{"formula": "AlNaSe2", "sg": "C2/c", "case": "(001)-plane biaxial strain: +0.8%", "xc": "hybrid DFT (HSE06)", "V/N [Å^3/atom]": 26.0}
{"formula": "Li2CdSnSe2Te2", "sg": "C2", "xc": "DFT (PBEsol)", "V/N [Å^3/atom]": 28.5}
{"formula": "GaAlP2", "sg": "R3m", "xc": "GFN1-xTB (tight binding)", "V/N [Å^3/atom]": 21.9}
{"formula": "AlCa2Sr", "sg": "P4mm", "xc": "DFT-LDA", "V/N [Å^3/atom]": 33.4}
{"formula": "ZnSr4", "sg": "I4/m", "xc": "DFT (PBEsol)", "V/N [Å^3/atom]": 41.7}
{"formula": "silver fluoride", "sg": "P63/mmc", "case": "(0001)-plane biaxial strain: +1.2%", "xc": "DFT (r2SCAN)", "V/N [Å^3/atom]": 14.3, "experiment": "unstrained AgF (Fm-3m): volume = 14.89 Å³/atom (diffraction)"}
{"formula": "Hg3Te2Cl2", "sg": "I213", "xc": "DFT (PBEsol)", "V/N [Å^3/atom]": 29.0, "experiment": "volume = 29.01 Å³/atom (diffraction)"}
{"formula": "CoAg4", "sg": "I4/m", "xc": "SevenNet-l3i5 (machine-learned potential)", "V/N [Å^3/atom]": 17.0}
{"formula": "In6NPSb4", "sg": "Pmm2", "xc": "DFT (PBEsol)", "V/N [Å^3/atom]": 28.9}
{"formula": "CdPb4Se2Te3", "sg": "R3m", "xc": "hybrid DFT (HSE06)", "V/N [Å^3/atom]": 31.0}
{"formula": "MoNbN", "sg": "P4/nmm", "xc": "hybrid DFT (HSE06)", "V/N [Å^3/atom]": 12.2}
{"formula": "Pt3Rh", "sg": "I4/mmm", "xc": "vdW-DF2", "V/N [Å^3/atom]": 16.9}
{"formula": "GaIrRuV", "sg": "F-43m", "case": "at a pressure of 4.5 GPa", "xc": "DFT (r2SCAN)", "V/N [Å^3/atom]": 13.4}
{"formula": "NiAs-type titanium monosulfide", "xc": "mBEEF", "V/N [Å^3/atom]": 14.7, "experiment": "volume = 15.18 Å³/atom (diffraction)"}
{"formula": "MnP-type platinum silicide", "xc": "OFR2", "V/N [Å^3/atom]": 15.0, "experiment": "volume = 14.95 Å³/atom (diffraction)"}
{"formula": "WFeF6", "sg": "Fm-3m", "xc": "DFT (PBEsol)", "V/N [Å^3/atom]": 15.7}
{"formula": "CdZnSrGeSi", "sg": "C2", "xc": "DFT (PBEsol)", "V/N [Å^3/atom]": 20.9}
{"formula": "ZnHgSe2", "sg": "I-42d", "xc": "MACE-MPA-0+D3(BJ) (machine-learned potential)", "V/N [Å^3/atom]": 25.9}
{"formula": "Sr3GeO5", "sg": "P-43m", "xc": "hybrid DFT (HSE06)", "V/N [Å^3/atom]": 16.6}
{"formula": "RuMnScSi2", "sg": "I-4m2", "xc": "SCAN+rVV10", "V/N [Å^3/atom]": 15.1}
{"formula": "Au4TiMg", "sg": "Cmmm", "xc": "DFT (r2SCAN)", "V/N [Å^3/atom]": 17.0}
{"formula": "Al5AsSb4", "sg": "R3m", "case": "uniaxial strain ε = +1% along [1-100]", "xc": "PET-OMat-S (machine-learned potential)", "V/N [Å^3/atom]": 29.0}
{"formula": "AlNi4Sc", "sg": "Cmmm", "xc": "DFT (PBEsol)", "V/N [Å^3/atom]": 12.9}
{"formula": "Mg3RbCsSiAs4", "sg": "P2", "xc": "PET-OMAD-S (machine-learned potential)", "V/N [Å^3/atom]": 26.9}